Calculated properties

Calculations on AlSb (F-43m) with LAK yield a V/N of 30.8 Å³/atom. As measured, it has a volume of 28.86 Å³/atom (diffraction).
With PBEsol, we obtain for TiWTaC (P6̄m2) a V/N of 13.8 Å³/atom.